platinum(IV) sulfide, nanosheet / HSEsol / theoretical minimum vertical band gap: 2.807 eV
hexagonal CoNi$_{4}$Cu$_{5}$ (P$\bar{6}$m2, #187), at 5 gigapascals / GGA-PBE / magnetic moment: 0.17 Bohr magnetons per atom
orthorhombic ordered Ga$_{0.5}$Al$_{0.5}$As (Pmn2$_{1}$, #31) / rSCAN / theoretical band-gap energy: 1.42 eV
ZrGeSb (P4/nmm) / GGA-PBE / average volume per atom: 21.8 A^3/atom
gallium(II) selenide, nanosheet, +2% equibiaxial in-plane strain / HSE / theoretical minimum vertical band gap: 2.667 eV
BaCa3O4 (C2/m) / GGA-PBEsol / reciprocal of the direction-averaged inverse hole effective mass: 0.916 m_e
orthorhombic Sb$_{3}$N$_{5}$ (Cmcm, #63) / GGA-PBE / theoretical band-gap energy: 0.34 eV
tetragonal Ga$_{2}$AlAs$_{3}$ (I$\bar{4}$m2, #119), [110] axis strained uniaxially by +2% / GGA-PBE / strain averaged over the two transverse directions: -0.590 %
hexagonal Sc$_{12}$MnCoTe$_{4}$ (P$\bar{6}$2m, #189), at 6 gigapascals / GGA-PBE / DOS within ~0.4 eV of E$_{F}$: 0.967 states/eV per atom
tetragonal ordered Si$_{0.75}$Sn$_{0.25}$ (P$\bar{4}$m2, #115), (001) biaxial strain, ε = +0.8% / HSE06@PBE / theoretical band-gap energy: 0.86 eV
hexagonal ordered InSe$_{0.5}$S$_{0.5}$ (P$\bar{6}$m2, #187) / PBE+D3 / average electron effective mass: 0.10 m_e
monoclinic Pd$_{2}$AuAg (C2/m, #12) / PET-OMat-S (machine-learned potential) / bulk modulus: 136 GPa
CoAuNi2Si4 (Pm), -3% biaxial strain in the (001) plane / GGA-PBEsol / DOS within ~0.2 eV of E$_{F}$: 0.332 states/eV per atom / mean biaxial stress (tension positive): -9.161 GPa
tetragonal YReSi (P4/nmm, #129) / r²SCAN (remark: doubtful: it includes the strain energy of another functional's geometry) / formation energy per atom: -0.53 eV/atom
CuPbAl2S5 (P3m1) / rev-vdW-DF2 / average volume per atom: 18.8 A^3/atom
monoclinic Ge$_{2}$Sb$_{2}$Se$_{5}$ (Cm, #8) / GGA-PBEsol / formation energy per atom: -0.22 eV/atom
InTeI, nanosheet, +3% uniaxial strain along the shortest lattice vector / PW91 / E$_{vac}$ − E$_{CBM}$: 4.45 eV
2H-gallium(III) arsenide / DFT-LDA / average volume per atom: 22.1 A^3/atom; vs measured: GaAs (F-43m): volume = 22.59 Å³/atom (diffraction)
tetragonal ordered Mg$_{0.5}$Cd$_{0.5}$PbO$_{2}$ (I4mm, #107), (001) biaxial strain, ε = +0.8% / r2SCAN+rVV10 / average volume per atom: 17.6 A^3/atom
tetragonal K$_{2}$CaH$_{2}$I$_{2}$ (P4/mmm, #123) / PBE+D3(BJ) / lowest zone-center optical phonon frequency (negative if imaginary): 32.18 cm^-1
ordered WS$_{1.5}$Se$_{0.5}$, nanosheet, +2% equibiaxial in-plane strain / HSE / theoretical minimum vertical band gap: 1.979 eV
cubic potassium hexabromoselenate (Fm$\bar{3}$m, #225), (001) biaxial strain, ε = +2.25% / GGA-PBEsol / strain energy: 1.636 meV per atom / mean biaxial stress (tension positive): 0.369 GPa
orthorhombic ordered In$_{0.75}$Ga$_{0.25}$As (Amm2, #38), at 8 gigapascals / SCAN / theoretical minimum vertical band gap: 0.193 eV; vs measured: In0.75Ga0.25As (alloy, F-43m) at ambient pressure: band gap = 0.57 eV (13 K, photoluminescence)
Cu10Hg2Sb4S13 (I-42m), +2% biaxial strain in the (001) plane, other dimensions held / DFT-LDA / theoretical minimum vertical band gap: 0.358 eV
Pd3P2S8 (P-3m1), -1% biaxial strain in the (0001) plane / PBE+D3(BJ) / reciprocal of the direction-averaged inverse hole effective mass: 1.173 m_e / strain energy: 0.500 meV per atom / mean biaxial stress (tension positive): -0.304 GPa
trigonal La$_{2}$Au$_{2}$MgSn (P3m1, #156) / PET-OMat-S (machine-learned potential) / second-order elastic constant C$_{44}$: 23.07 GPa / Poisson's ratio ν$_{H}$ in the Hill approximation: 0.381 / polycrystalline P-wave velocity: 3.000 km s⁻¹ / polycrystalline shear wave velocity: 1.316 km s⁻¹ / elastic-constant Debye temperature T$_{D}$: 147.9 K
orthorhombic ordered ZrTa$_{0.5}$Nb$_{0.5}$N$_{2}$ (Pmm2, #25), (001) biaxial strain, ε = -1% / r²SCAN / maximum distance from N to its first-shell neighbors: 2.305 Å / strain component in the direction normal to (001): 0.611 %
rhombohedral ordered Si$_{0.5}$Ge$_{0.25}$Sn$_{0.25}$ (R3m, #160), (0001) biaxial strain, ε = -3.6% / GGA-PBEsol / strain component in the direction normal to (0001): 2.177 %
monoclinic PtLiAu$_{2}$ (P2/m, #10) / MACE-MPA-0 (machine-learned potential) / shear modulus (VRH average): 33.65 GPa / isotropic Young's modulus in the Voigt–Reuss–Hill (VRH) scheme: 91.94 GPa / Poisson's ratio ν$_{H}$ in the Hill approximation: 0.366 / polycrystalline P-wave velocity: 3.256 km s⁻¹ / polycrystalline shear wave velocity: 1.496 km s⁻¹ / elastic-constant Debye temperature T$_{D}$: 197.3 K
monoclinic MnCrB$_{7}$C (Pm, #6) / GGA-PBEsol / magnetic moment: 0.05 Bohr magnetons per atom
orthorhombic GaAlNAs (Pmc2$_{1}$, #26) / r²SCAN (remark: doubtful: the gap is so narrow that the bands may be crossed or inverted) / theoretical band-gap energy: 0.14 eV
HfZrV2Si2Ge2 (Pmm2), -2.25% uniaxial strain along [001] / GGA-PBEsol / average volume per atom: 15.8 A^3/atom